Calculated properties

r2SCAN meta-GGA gives AuNi2Pt3 (space group No. 123) (at p = 2.5 GPa) (remark: doubtful; without LO-TO splitting) a highest Γ-point phonon frequency of 248 1/cm. r²SCAN+D3(BJ) gives PtZrSSe3 (space group No. 156) (under biaxial strain of +2.25% in the (0001) plane, other dimensions fixed) a calculated VBM–CBM gap of 0.4 eV. DFT (PBEsol) predicts that Mn4Mo (space group No. 87) has a V/N of 12 Å^3/atom. HLE16 gives MgO (space group P3m1) a direction-averaged optical dielectric constant of 2.458, a zero-frequency electronic refractive index (directional average) of 1.568 and an extraordinary minus ordinary refractive index of 0.009. Experiment gives MgO (Fm-3m) a refractive index of 1.74 (at 589 nm). Experiment gives MgO (rocksalt, Fm-3m) an electronic permittivity of 2.95 (single crystal, 295 K, infrared reflectance). DFT (PBEsol) predicts that Fe2SrSiP (space group No. 107) (in the unit cell of CaFe2SiP) has a lowest optical-branch frequency at the BZ center (negative for an imaginary mode) of 190.2 1/cm. PET-MAD-S 1.6+D3(BJ) (machine-learned potential) predicts that SbNbO4 (space group Cmc21) (+1.6% biaxial strain in the (001) plane, other dimensions held) has an energy relative to the unstrained structure of 5.539 meV per atom and an average of the two in-plane principal stresses (tension taken as positive) of 3.905 GPa. DFT (PBEsol) gives monoclinic Li2CO3 a lowest optical-branch frequency at the BZ center (negative for an imaginary mode) of 92.44 1/cm. DFT (PBEsol) predicts that SnPbSeS (space group No. 12) has an E_form of -0.5 eV atom⁻¹.